MACE-MPA-0 (machine-learned potential) gives Pd6Te3Se (R3, no. 146) an E_form of -0.4 eV/atom.

rVV10 gives VNIBr3 (P-1) a mass density of 4.161 g/cm³, a mean nearest-neighbour distance of 2.130 angstrom, a lattice constant a of 6.416 angstrom, a unit cell dimension b of 7.790 angstrom, a c of 8.121 angstrom and a Br-site bond distance averaged over the first neighbor shell of 2.531 angstrom.

r²SCAN predicts that Li3Lu2ScTe6 (P-31m, no. 162) has a volume per atom of 27 Å3/atom.

HSE03 predicts that Hf4Ti4BiAsSb2 (Amm2, no. 38) has a volume per atom of 20 Å3/atom.

HSE predicts that NaGaS2 (P-3m1, no. 164) (remark: doubtful: it includes the strain energy of another functional's geometry) has an E_form of -0.9 eV/atom.

HSE predicts that Sc2SnSb (R-3m, no. 166) has an E_form of -0.8 eV/atom.

HSE gives WCu4Al3 (P4/mmm, no. 123) (remark: doubtful: it relaxed to a cell whose proportions differ from the given one's by over 8%) a theoretical E_g of 0.0 eV.

r²SCAN predicts that indium vanadate-V (remark: without LO-TO splitting) has a highest Γ-point phonon frequency of 827 cm-1. In the lab, InVO4 (Cmcm) shows a highest zone-centre phonon of 918 cm⁻¹ (Raman).

AK13 gives Sn2ZnO3 (P2_1/m, no. 11) a m_e* of 0.50 m_e.

GGA-PBEsol predicts that Sr4Ca2P3At3 (C2/m, no. 12) has a hole effective mass (harmonic mean over directions) of 0.544 m_e, a modulus of rigidity (Hill average) of 19.37 GPa, a VRH-averaged elastic modulus E of 48.38 GPa, a highest Γ-point phonon frequency of the simulation cell of 253.3 cm-1, a ΔE_mix vs. R-3m Sr2PAt and R-3m Ca2PAt of 5.335 meV per atom and a ν (Hill average) of 0.249.

OFR2 predicts that InGa3PSb3 (Pmm2) has an E_form of -0.2 eV/atom.

r²SCAN gives MoNi2 (Immm) (on the lattice of MoPt2) a lowest Γ-point phonon frequency excluding acoustic modes (imaginary reported as negative) of 91.90 cm-1.

SG4 predicts that Sc3Ru2Cd (P4/mmm, no. 123) has a bulk modulus K of 110 GPa.

r2SCAN+SOC gives Ba4MgZn3Ge4 (I-42m) (remark: doubtful: it includes the strain energy of another functional's geometry) a ΔE_mix vs. P4/nmm BaMgGe and P4/nmm BaZnGe of 8.319 meV per atom.

LDA gives Hf2TiTe3H6 (Cm, no. 8) a density of states N(E) averaged over approximately E_F ± 0.4 eV of 0.197 states/eV per atom.

GGA-PBEsol gives SrAuPdSi2 (I-4m2) a lowest Γ-point phonon frequency excluding acoustic modes (imaginary reported as negative) of 71.34 cm-1, a phonon-limited basal-plane resistivity at 300 K of 24.75 μΩ-cm, a c-axis electron-phonon resistivity at 300 K of 14.97 μΩ-cm, a λ of 0.481 and an electron mean free path λ (300 K) of 6.675 nm.

r²SCAN gives Al2B3N5 (R3m, no. 160) (-2.25% (0001) biaxial strain) a theoretical lowest direct bandgap of 4.099 eV.

DD-r2SCANH gives CsRb2I3 (P-3m1) a theoretical E_g of 6.4 eV.

PET-MAD-S 1.6 (machine-learned potential) gives monoclinic indium niobate (applied [100]–[010] shear of +3%) a total energy per atom referenced to zero strain of 1.731 meV per atom and a shear component of the stress tensor of 1.602 GPa.

HSE gives TiPdNiAl (F-43m, no. 216) a theoretical E_g of 0.0 eV.

HSE03 gives K3ZnF6 (P-1, no. 2) (-1.5% (001) biaxial strain) a total energy per atom referenced to zero strain of 0.959 meV per atom and an average in-plane normal stress (+ tensile, − compressive) of -0.630 GPa.

HISS gives Sc2NbGaC (P4/mmm, no. 123) a volume per atom of 17 Å3/atom.

r2SCAN+D3(BJ) predicts that Ba2Ca2IBr7 (Cm) (on the lattice of Sr2Ca2IBr7) (remark: without LO-TO splitting) has a highest Γ-point phonon frequency of 219 cm-1.

r²SCAN predicts that ZrTiW4Mo6 (C2/m, no. 12) has an average W-site bond length (14 nearest neighbors) of 2.933 angstrom.